Calculated properties

Within DFT-PBE, BaCaAs (I4/mmm) (remark: doubtful) is found to have a unit-cell parameter a of 4.839 Å.

orthorhombic Ta3NbC4 (tantalum niobium carbide) (Cmmm, #65) was studied in WC (remark: doubtful: it includes the strain energy of another functional's geometry), where its heat of formation equals -0.67 eV/atom.

orthorhombic VOSe (Cmmm, #65) (-3.6% uniaxial deformation along [100], cell otherwise fixed) was studied in DFT-PBEsol, where its electronic density of states near the Fermi level (within about 0.2 eV) equals 0.573 states/eV per atom, its DOS spin polarization near E_F equals 59.98 %, its largest on-site spin moment equals 1.058 μB, its energy difference ΔE with respect to the unstrained lattice equals 23.60 meV per atom and its stress along the uniaxial loading direction (positive for tension) equals -15.40 GPa.

Sr2HfRuO6 (P4/mbm) (+2% biaxial strain in the (001) plane) was studied in DFT-PBE, where its calculated band gap equals 0.00 eV.

orthorhombic CrNbS4 (chromium niobium sulfide) (Cmmm, #65) was studied in DFT-PBE, where its electronic density of states near the Fermi level (within about 0.2 eV) equals 0.476 states/eV per atom, its DOS spin polarization near E_F equals 30.97 % and its largest on-site spin moment equals 2.367 μB.

Within DFT-PBEsol, D022 NbAl3 (I4/mmm) (remark: without LO-TO splitting) is found to have a highest optical phonon frequency at Γ of 361 cm^-1.

tetragonal CeRh2As2 (cerium rhodium arsenide) (P4/nmm, #129) was studied in DFT-PBE, where its heat of formation equals -0.92 eV/atom.

cubic Co3NiSi8 (cobalt nickel silicide) (Pm-3m, #221) (ε_[001] = +1.6%, uniaxial) was studied in DFT-PBE, where its electronic density of states near the Fermi level (within about 0.4 eV) equals 0.305 states/eV per atom, its energy difference ΔE with respect to the unstrained lattice equals 0.903 meV per atom and its stress along the uniaxial loading direction (positive for tension) equals 1.544 GPa.

tetragonal Sc3Ga2N5 (scandium gallium nitride) (I4/mmm, #139) (+2% biaxial strain parallel to (100)) was studied in DFT-PBEsol (remark: doubtful: the gap is so narrow that the bands may be crossed or inverted), where its calculated band gap equals 0.08 eV.

Within DFT (LDA), cubic SrTiO3 (Pm-3m) (+1.5% uniaxial strain along [111]) is found to have a unit-cell parameter a of 3.864 Å, a density ρ of 5.282 g/cm^3, an average nearest-neighbor distance ⟨d_NN⟩ of 2.089 Å, a minimum first-shell distance around Ti of 1.932 Å, a longest Ti–neighbour distance in the first coordination sphere of 1.932 Å and a ⟨ε_⊥⟩ of -0.373 %. Experimentally, unstrained SrTiO3 (Pm-3m) has a density of 5.1 g/cm³. Experimentally, unstrained SrTiO3 (cubic perovskite, Pm-3m) has a = 3.9 Å (ceramic, 298 K, powder XRD).

trigonal Mo2S3Te (P-3m1, #164) (ordering with P3m1 symmetry, 5% of pairs unlike) was studied in DFT-r2SCAN (remark: doubtful: it includes the strain energy of another functional's geometry), where its heat of formation equals -0.77 eV/atom.

rhombohedral Eu2STe (R-3m, #166) was studied in DFT-PBEsol, where its mean atomic volume equals 27.6 A^3/atom.

Within PBE0@PBE, Te2GeO6 (P21/c) (+1% uniaxial strain along [001]) is found to have a calculated band gap of 5.87 eV.

tetragonal LiH2N (I-4, #82) was studied in PBE+D3 (remark: doubtful: it includes the strain energy of another functional's geometry), where its heat of formation equals -0.64 eV/atom. Measurements on it find a formation enthalpy of -0.4651 eV/atom (powder, 298.15 K, National Bureau of Standards selected thermochemical value).

Within DFT-PBEsol, rhombohedral Hf8O13 (hafnium oxide) (R-3, #148) (+0.8% biaxial strain parallel to (10-10)) (remark: doubtful) is found to have a harmonic mean of the directional hole effective masses of 0.722 m₀.

rhombohedral InGa2Al2N5 (indium gallium aluminum nitride) (R3m, #160) was studied in DFT-r2SCAN, where its mean atomic volume equals 11.8 A^3/atom.

hexagonal MgZn2O3 (magnesium zinc oxide) (P63mc, #186) (+3% biaxial strain parallel to (10-10)) was studied in DFT-PBE, where its mean atomic volume equals 12.7 A^3/atom.

tetragonal BaCaHf2O6 (barium calcium hafnium oxide) (P4/mmm, #123) (using the BaSrHf2O6 cell parameters) was studied in HSE06@PBE, where its calculated band gap equals 5.37 eV.

Within GFN1-xTB (tight binding), W2MoReS8 (Imm2) (-3.6% uniaxial strain along [100]) (remark: doubtful: it relaxed to a cell whose proportions differ from the given one's by over 8%) is found to have a mean atomic volume of 16.9 A^3/atom.

Within rSCAN, SrHfH6 (R-3m) is found to have an electronic density of states near the Fermi level (within about 0.2 eV) of 0.061 states/eV per atom.

Within DFT-PBEsol, monoclinic SnC7 (tin carbide) (Cm, #8) is found to have a calculated band gap of 0.00 eV.

Within AM05, a 2D sheet of PbZnTe2 (lead zinc telluride) is found to have a calculated band gap of 1.31 eV.

CaCdSbI (Pmm2) (at 1 GPa) was studied in DFT-r2SCAN, where its lowest zone-centre optic mode frequency (negative when imaginary) equals 19.27 cm^-1.

tetragonal LiTaO3 (lithium tantalum oxide) (P4/mbm, #127) was studied in WC (remark: doubtful: it includes the strain energy of another functional's geometry), where its heat of formation equals -2.78 eV/atom. In the lab, LiTaO3 (hexagonal, R3c) shows a formation enthalpy of -1419.2 kJ/mol, or -2.9418 eV/atom (298 K).